First-principles data

When Zr2TiGa (P4/mmm) is calculated with r²SCAN, the in-plane ρλ product is 12.35 10⁻¹⁶ Ω m² and the ρ<sub>0</sub> × λ (∥ c) is 12.36 10⁻¹⁶ Ω m². We ran HSE on RhVSb (F-43m, cubic) (at p = 2.5 GPa) and found that its net magnetic moment μ is 0.49 μB per atom. We ran HISS on SnSi<sub>6</sub>C (Pm, monoclinic) (ε<sub>biax</sub> = -2.25% in the (100) plane) and found that its ΔE vs. the undeformed cell is 13.83 meV/atom and its average in-plane stress (σ<sub>xx</sub> + σ<sub>yy</sub>)/2 (tensile > 0) is -5.955 GPa. When TiWSi<sub>4</sub> (P4/nmm, tetragonal) is calculated with r2SCAN+SOC, the calculated VBM–CBM gap is 0.00 eV. When AgCa<sub>2</sub>Sr (P4mm, tetragonal) is calculated with r²SCAN, the bulk resistivity at room temperature is 19.9 μΩ-cm. We ran HSE on PbSr<sub>4</sub>TeSe<sub>4</sub> (I4/m, tetragonal) (remark: doubtful: it includes the strain energy of another functional's geometry) and found that its enthalpy of mixing ΔH<sub>mix</sub> from the I4/m end members Sr<sub>4</sub>PbSe<sub>5</sub> and Sr<sub>4</sub>PbTe<sub>5</sub> is 5.633 meV/atom. We ran HSE on CaBa<sub>2</sub>SiO (C2/m, monoclinic) (remark: doubtful: it includes the strain energy of another functional's geometry) and found that its enthalpy of mixing ΔH<sub>mix</sub> from the Imma end members Ca<sub>3</sub>SiO and Ba<sub>3</sub>SiO is 68.33 meV/atom. In the lab, TaAs (I41md) shows a highest zone-centre phonon of 260.9 cm⁻¹ (non-centrosymmetric body-centred tetragonal, single crystal, 300 K, polarized Raman scattering). We ran PET-OMat-S (machine-learned potential) on TaAs (I41md) (remark: without LO-TO splitting) and found that its ω<sub>max</sub>(Γ) is 254 1/cm. When scandium(III) selenide (Immm, orthorhombic) (ε_[010] = +1%, uniaxial) is calculated with r²SCAN (remark: without LO-TO splitting), the ω<sub>max</sub>(Γ) is 282 1/cm. When Zn<sub>3</sub>Cd<sub>4</sub>S<sub>5</sub>Te<sub>2</sub> (R3m, rhombohedral) (at p = 1.5 GPa) is calculated with r²SCAN, the lattice constant a is 4.079 angstrom, the c is 71.88 angstrom, the mass density is 5.105 g/cm3, the mean nearest-neighbour distance is 2.464 angstrom, the shortest Zn nearest-neighbour distance is 2.317 angstrom and the distance from zinc to the furthest atom in its first coordination sphere is 2.606 angstrom. We ran r²SCAN on delafossite AgInO2 (R-3m) and found that its lowest optical phonon frequency at Γ (imaginary shown as negative) is 81.66 1/cm. When NiTi<sub>2</sub>B<sub>2</sub> (Cmmm, orthorhombic) is calculated with r²SCAN, the formation enthalpy is -0.81 eV per atom.